Simulation summary

MnCo4 (I4/m) was studied in HSE12, where its density of states N(E) averaged over approximately EF ± 0.2 eV equals 0.290 states/eV per atom, its degree of spin polarisation around EF equals -32.67 % and its highest spin magnetic moment among all atomic sites equals 3.959 μB.

Within DFT-PBEsol, the point defect S_O (6-fold site) in orthorhombic La2CoO4 (1 in 16) (remark: doubtful: two programs disagree under PBEsol) is found to have a substitution energy of 3.63 eV.

Within DFT-HSE06, D022 HfGa3 (I4/mmm) is found to have a density of states N(E) averaged over approximately EF ± 0.4 eV of 0.223 states/eV per atom.

Within B1WC, the point defect As_N (next to 4 Ga) in Ga4AlN5 (Imm2) (1 in 25) is found to have a calculated largest gap near EF of 2.648 eV and a calculated E_LUMO − E_HOMO of 2.648 eV. Measurements on Al0.2Ga0.8N (alloy, P63mc) find an optical gap of 3.88 eV (film, 298 K, n-type, on sapphire, transmission cut-off near 320 nm, optical transmission).

Within AK13, the neutral point defect Sb_Ag in Fr3K2AgSb2 (R-3m) (32-atom cell) is found to have a calculated largest gap near EF of 1.736 eV and a calculated E_LUMO − E_HOMO of 0.085 eV.

Within DFT-HSE06, a (110)-oriented slab of RaTe (about 13 Å thick, with Sr for the outermost Ra) is found to have a calculated minimum direct energy gap of 2.013 eV.

A neutral Al vacancy (9-fold site) in Sc3NiAl5 (P31m) (27-atom cell, from the pure elements) was studied in OFR2 (remark: doubtful: it includes the strain energy of another functional's geometry), where its formation enthalpy equals 1.72 eV.

Within vdW-DF2, the neutral point defect V_Si (6-fold site) in Y2Au2Si3 (P21/m) (28-atom cell, from the pure elements) (remark: doubtful: it includes the strain energy of another functional's geometry) is found to have a formation enthalpy of -0.71 eV.

Within DFT-r2SCAN, AgAuSn2 (Pnnm) is found to have a crystallographic density Dx of 9.767 g/cc, an avg. NN distance rNN of 2.835 Å, a mean Au–neighbor distance (8 nearest neighbors) of 2.860 Å and a mean Ag–neighbor distance (8 nearest neighbors) of 2.860 Å.

Within r²SCAN+D3(BJ), the neutral point defect V_Ga (site 2 of 4) in Ga4Al2P3Sb3 (P3m1) (36-atom cell) (remark: doubtful: the moment doesn't fit the electron count, so bands are partly filled on this k-mesh) is found to have a total magnetization of the cell of 0.640 μB and a highest spin magnetic moment among all atomic sites of 0.062 μB.

Within HSEsol, a (100) film of NbPd (about 9 Å thick (on the ordered crystal's own axes), with Ta for the outermost Nb) is found to have an E_vac − EF of 4.60 eV.

Within DFT-HSE06, the (10-10) surface of YAuIn (P-62m) (6.6 Å film) (remark: doubtful) is found to have a density of states N(E) averaged over approximately EF ± 0.2 eV of 0.975 states/eV per atom.

La2Ag3CuAl4 (C222) was studied in r²SCAN-L, where its density of states N(E) averaged over approximately EF ± 0.4 eV equals 0.600 states/eV per atom.

The (11-20) surface of RaAs2O6 (P-31m) (9.9 Å film) was studied in DFT-PBEsol (remark: doubtful: the cell isn't fully relaxed), where its γ_surf equals 0.64 J/m².

Within N12, a (001)-oriented surface of SrNiGe2 (Cmcm) (4.2 Å film) (remark: doubtful: it includes the strain energy of another functional's geometry) is found to have a γ_surf of 0.95 J/m².

Within PET-OMat-S (machine-learned potential), the point defect Bi_Se (next to 1 Cd and 3 Zn) in CdZnSe2 (C2) (1 in 18) is found to have a substitution energy of 2.57 eV.

Within DFT-PBEsol, the (11-20) surface of HfNb2VN4 (P3m1) (5.9 Å film) is found to have a calculated energy band gap of 0.00 eV.

Mo4S2TeSe5 (Pm) was studied in DFT-HSE06 (remark: doubtful: it includes the strain energy of another functional's geometry), where its formation energy from the elements equals -0.73 eV per atom.

The point defect As_W in monoclinic ZnWO4 (1 in 4) was studied in DFT-r2SCAN, where its lattice parameter a equals 4.631 Å, its lattice parameter b equals 5.669 Å, its c equals 4.884 Å, its ⟨dNN⟩ (dopant site, 6-fold coordination) equals 1.857 Å and its lattice volume change on a per-atom basis equals -2.503 %.

Fe3Si (P63/mmc) was studied in DFT-PBEsol (remark: doubtful), where its magneto-crystalline anisotropy energy per atom (positive values indicate an easy axis) equals 0.161 meV/atom and its MCA energy density (+ easy axis, − easy plane) equals 2.431 MJ/m³. Experimentally, Fe3Si (D0_3 (AlFe3 type), Fm-3m) has a magnetic anisotropy constant of 0.0108 MJ/m³ (0 K).

A neutral Cu interstitial in Li2MgGeTe4 (I-4) (32-atom cell, from the pure elements) was studied in DFT-HSE06 (remark: doubtful: it includes the strain energy of another functional's geometry), where its formation enthalpy equals 0.96 eV.

The (010) surface of Sn2Ge3S2Se3 (Cm) (4.0 Å film) was studied in TM, where its VBM depth below vacuum equals 4.93 eV.

Within HSE03, a 2D form of ZrSe2 (P-6m2) (3 layers) (remark: doubtful) is found to have a VBM depth below vacuum of 5.93 eV. In experiments on ZrSe2 (P-3m1), the ionisation energy is 6.12 eV (single crystal, (001) face, photoemission).

Within WC, a neutral Mn interstitial in MnSb2O6 (P-31m) (27-atom cell, from the pure elements) (remark: doubtful: it includes the strain energy of another functional's geometry) is found to have a formation enthalpy of 0.70 eV.

Within rev-vdW-DF2, TeSe3O8 (Pm) (remark: doubtful) is found to have an electron effective mass of 1.94 m_e.

Within DFT-r2SCAN, the neutral point defect v_Se (site 6 of 7) in a sheet of V2Pt3S3Se7 (30-atom cell) (remark: doubtful) is found to have an E_vac − EF of 5.55 eV.

Within DFT-r2SCAN, a (100)-oriented surface of orthorhombic CaNbO3 (8.5 Å film) is found to have a γ_surf of 1.44 J/m².

A (010)-oriented surface of Y3Au4Ga2 (C2/m) (4.5 Å film) was studied in DFT-PBEsol, where its calculated energy band gap equals 0.00 eV.

Within DFT-HSE06, KNaTaNbO6 (Pmmm) is found to have a formation energy from the elements of -2.69 eV per atom.

The point defect Pd_Si in A15 V3Si (Pm-3n) (1 in 8) was studied in optPBE-vdW, where its density of states N(E) averaged over approximately EF ± 0.4 eV equals 1.188 states/eV per atom.

A sheet of InGaS3 (Cmc21) (2 layers) was studied in LAK, where its E_vac − E_CBM equals 4.29 eV.

Within rVV10, the neutral point defect O_i in Mo3VSe8 (Imm2) (24-atom cell) is found to have a density of states N(E) averaged over approximately EF ± 0.4 eV of 0.138 states/eV per atom.